{"formula": "orthorhombic ordered TiMo0.5W0.5Ge2Si2", "sg": "C222", "xc": "PBEsol", "remark": "without LO-TO splitting", "top zone-centre optical mode [cm^-1]": 395}
{"formula": "rhombohedral TlLi2AsI6", "sg": "R-3", "case": "+1% [0001] uniaxial strain", "xc": "PBEsol", "remark": "without LO-TO splitting", "top zone-centre optical mode [cm^-1]": 251}
{"formula": "monoclinic Mg4GeSe3S2", "sg": "Cm", "xc": "PBEsol", "remark": "without LO-TO splitting", "top zone-centre optical mode [cm^-1]": 266}
{"formula": "orthorhombic Al3Ir3TiHf2Mg3", "sg": "Imm2", "case": "+1.5% biaxial strain in (001), no Poisson relaxation", "xc": "PBEsol", "remark": "without LO-TO splitting", "top zone-centre optical mode [cm^-1]": 371}
{"formula": "orthorhombic SnZr4Sc", "sg": "Cmmm", "xc": "r2SCAN", "remark": "without LO-TO splitting", "top zone-centre optical mode [cm^-1]": 213}
{"formula": "orthorhombic ordered K0.5Li0.5CuBr2", "sg": "I222", "case": "-0.5% [010] uniaxial strain", "xc": "HISS", "remark": "without LO-TO splitting", "top zone-centre optical mode [cm^-1]": 309}
{"formula": "tetragonal Br (elemental bromine)", "sg": "I4/m", "xc": "LDA", "remark": "without LO-TO splitting", "top zone-centre optical mode [cm^-1]": 223, "measured": "Br (Cmce): highest zone-centre phonon = 301 cm⁻¹ (Raman spectroscopy)"}
{"formula": "triclinic GaPSSe3", "sg": "P1", "case": "+1.5% biaxial strain in (001), no Poisson relaxation", "xc": "r2SCAN", "remark": "without LO-TO splitting", "top zone-centre optical mode [cm^-1]": 503}
{"formula": "hexagonal Pt3ZrSi2", "sg": "P6/mmm", "case": "using the ZrCo3Si2 cell parameters", "xc": "HISS", "remark": "without LO-TO splitting", "top zone-centre optical mode [cm^-1]": 718}
{"formula": "trigonal ZrCu2P2", "sg": "P-3m1", "case": "+4.5% strain along [0001], no Poisson relaxation", "xc": "HSE06", "remark": "without LO-TO splitting", "top zone-centre optical mode [cm^-1]": 312}
{"formula": "monoclinic ZnAsS3", "sg": "C2/m", "case": "(001) in-plane biaxial strain of +0.5%", "xc": "r2SCAN+D3(BJ)", "remark": "without LO-TO splitting", "top zone-centre optical mode [cm^-1]": 423}
{"formula": "SrRu2GeAs", "sg": "I4mm", "case": "+2% biaxial strain in the (001) plane", "xc": "HSE06", "remark": "without LO-TO splitting", "top zone-centre optical mode [cm^-1]": 270}